In experiments on HgS (F-43m), the optical gap is 0.54 eV (film, absorption edge from transmission and reflection). Calculations on β-mercuric sulfide with HSE06 yield a calculated direct band gap of 0.423 eV.